Formula & Space group & Method & Average volume per atom [A^3/atom] & lab value \\
\hline
ordered CdSe0.8Te0.1S0.1 & No. 21 & PET-MAD-S 1.6+D3(BJ) (machine-learned potential) & 28.6 & - \\
TiO2(B) & No. 12 & LDA & 11.5 & TiO2 (P42/mnm): volume = 10.39 Å³/atom (diffraction) \\
CsCl-type ScRh & - & r2SCAN & 16.5 & volume = 16.45 Å³/atom (diffraction) \\
Pt4Pd & No. 12 & PBEsol & 14.9 & - \\
ordered GaAs0.5Sb0.5 & No. 156 & r2SCAN & 25.8 & - \\
ScInGaN3 & No. 8 & PBEsol & 13.6 & - \\
WC-type TaN & - & PBEsol & 10.7 & volume = 10.78 Å³/atom (diffraction) \\
TiCu2Al & No. 99 & PET-OMAD-S (machine-learned potential) & 13.4 & TiCu2Al (Fm-3m): volume = 13.66 Å³/atom (diffraction) \\